| formula | case | experiment | functional | cell volume per atom [Å^3/atom] |
|---|---|---|---|---|
| tetrataenite (FeNi) | +0.5% [100] uniaxial strain | unstrained FeNi (P4/mmm): volume 11.49 Å³/atom (diffraction) | SevenNet-0 (machine-learned potential) | 11 |
| body-centered cubic Au | - | Au (Fm-3m): volume 16.88 Å³/atom (293 K, diffraction) | AM05 | 17 |